Compound & Symmetry & Case & Functional & Remark & Result & experiment \\
\hline
ordered Mo$_5$Ge$_{1.5}$Si$_{1.5}$ & Fmm2, no. 42 & ε_[100] = -2.4%, uniaxial & PBE & - & unit-cell parameter a 4.843 Å; length of lattice vector b 13.90 Å; cell parameter along the c axis 13.97 Å; ρ 8.913 g/cm³; average nearest-neighbor distance ⟨d$_{NN}$⟩ 2.532 Å; shortest bond length from Si to its first coordination sphere 2.543 Å & - \\
ordered AlP$_{0.5}$As$_{0.5}$ & P-4m2, no. 115 & using the Ga$_2$PAs cell parameters & r2SCAN & - & minimum optical phonon frequency ω$_{min}$ at the Γ point (imaginary modes negative) 93.60 cm⁻¹ & - \\
LiSiY & P-62m, no. 189 & (0001) plane strained biaxially by -3.6% & PBEsol & - & unit-cell parameter a 6.689 Å; cell parameter along the c axis 4.304 Å; ρ 3.703 g/cm³; average nearest-neighbor distance ⟨d$_{NN}$⟩ 2.734 Å; shortest bond length from Si to its first coordination sphere 2.644 Å; distance from Si to its farthest first-shell neighbor 2.923 Å & unstrained LiSiY (P-62m): a = 7.023, c = 4.212 Å (X-ray diffraction) \\
C$_8$Ta$_7$Zr & I4/mmm, no. 139 & - & PBE & doubtful: it includes the strain energy of another functional's geometry & E$_f$ -0.69 eV/atom & - \\
ordered W$_{0.5}$Mo$_{1.5}$N & C2/m, no. 12 & (010) plane strained biaxially by +1% & r2SCAN & - & volume per atom 12.3 Å³ per atom & - \\
CdB4Sn & Pmmm & - & PBEsol & - & E$_f$ 0.53 eV/atom & - \\
Ta7Co6 & R-3m & +2.25% shear strain between [0001] and [11-20] & PBEsol & - & electronic density of states near the Fermi level (within about 0.4 eV) 1.022 states/eV per atom; strain energy per atom 1.919 meV/atom; τ$_{shear}$ 1.972 GPa & - \\
ordered TaGe$_{0.5}$Si$_{1.5}$ & Amm2, no. 38 & - & BLYP & - & E$_f$ 0.00 eV/atom & - \\
W3MoS2Se6 & Pm & - & PET-MAD-S 1.6+D3(BJ) (machine-learned potential) & - & volume per atom 20.0 Å³ per atom & - \\
HfNbTi2O8 & Pm & +2.4% shear strain between [100] and [010] & PBE & doubtful & electronic density of states near the Fermi level (within about 0.4 eV) 0.333 states/eV per atom; spin polarisation in the vicinity of the Fermi level 37.75 % & - \\
Li3CuNi4O8 & C2/m & - & PBE+U & - & E$_f$ -1.41 eV/atom & - \\
SSeSnZn & Pmc2$_1$, no. 26 & - & rVV10 & - & volume per atom 27.5 Å³ per atom & - \\
hcp Co & P63/mmc & - & PBE & - & electronic density of states near the Fermi level (within about 0.2 eV) 0.829 states/eV per atom; ⟨v$_F$⟩ 3.813 10⁵ m/s; spin polarisation in the vicinity of the Fermi level -61.46 %; largest local magnetic moment (spin contribution) 1.646 μ_B & ordered moment 1.71 μB (powder, for Co) \\
Fe$_2$GeO & Cmmm, no. 65 & - & MACE-MPA-0 (machine-learned potential) & doubtful: it relaxed to a cell whose proportions differ from the given one's by over 8% & bulk elastic modulus 124 GPa & - \\
nickel indium sulfide (NiIn$_2$S$_4$) & Fd-3m, no. 227 & - & PBE & doubtful & volume per atom 21.4 Å³ per atom & - \\
titanium diselenide (TiSe$_2$) & - & sheet, ε$_{biax}$ = -1.5% in plane & r2SCAN & - & WF 5.42 eV & - \\
LuTaO4 & P21 & - & PBEsol & - & arithmetic mean of the Voigt and Reuss shear moduli 92.00 GPa; E$_{VRH}$ 235.8 GPa; Poisson's ratio (Voigt–Reuss–Hill average) 0.281; speed of sound (longitudinal, polycrystalline) 5.461 km/s; transverse acoustic velocity v$_T$ in polycrystalline form 3.012 km/s & - \\
CaEu$_4$O$_5$ & I4/m, no. 87 & - & PBE+U & - & E$_f$ -3.09 eV/atom & - \\
ordered Na$_{0.5}$Li$_{0.5}$S & P3m1, no. 156 & (0001) plane strained biaxially by +0.5% & HSE06@PBE & - & computed energy band gap 2.29 eV & - \\
Cd$_2$MgO$_3$ & P3m1, no. 156 & 16 GPa & PBE & - & volume per atom 13.6 Å³ per atom & - \\
MoS$_{10}$Sn$_4$ & P-3m1, no. 164 & 6 GPa & r²SCAN+rVV10 & doubtful: the average over energy may be far from the value at the Fermi level itself, and can even change the other way & electronic density of states near the Fermi level (within about 0.4 eV) 0.168 states/eV per atom & - \\
ordered Ge$_{0.5}$Si$_{0.5}$C & P3m1, no. 156 & - & SCAN & - & electronic density of states near the Fermi level (within about 0.4 eV) 0.161 states/eV per atom & - \\
ordered AlP$_{0.5}$Sb$_{0.5}$ & P3m1, no. 156 & - & PBE & without LO-TO splitting & highest optical phonon frequency at Γ 402 cm⁻¹ & - \\
ordered AlAs$_{0.75}$Sb$_{0.25}$ & P3m1, no. 156 & - & PBE+D3 & - & computed energy band gap 0.57 eV & - \\
ZrHf3Si4 & Cmc21 & - & MACE-MPA-0 (machine-learned potential) & - & volume per atom 17.2 Å³ per atom & - \\
NiCl2 & - & sheet & PBEsol & - & EA 5.39 eV & - \\
Bi$_2$LiNbO$_6$ & Pm, no. 6 & (010) in-plane biaxial strain of +3%, no out-of-plane cell relaxation & PBE & - & reciprocal of the direction-averaged inverse hole effective mass 2.817 m_e & - \\
Bi$_3$GdSr & Pnna, no. 52 & - & PBE+U & - & E$_f$ -0.66 eV/atom & - \\
NbGe2 & Fddd & - & LDA & - & electronic DOS g(E$_F$) 0.440 states/eV per atom & - \\
perovskite F$_3$RbV & - & - & r2SCAN & - & magnetic moment 0.00 μB/atom & - \\
ordered In$_{0.25}$Al$_{0.75}$As & Cm, no. 8 & ε_[001] = +1%, uniaxial & PBEsol & - & strain energy per atom 0.679 meV/atom; stress along the uniaxial loading direction (positive for tension) 0.947 GPa & - \\
As$_4$Ca$_4$GaLi & Cm, no. 8 & ε_[001] = +1.6%, uniaxial & PET-OMat-S (machine-learned potential) & - & volume per atom 24.8 Å³ per atom & - \\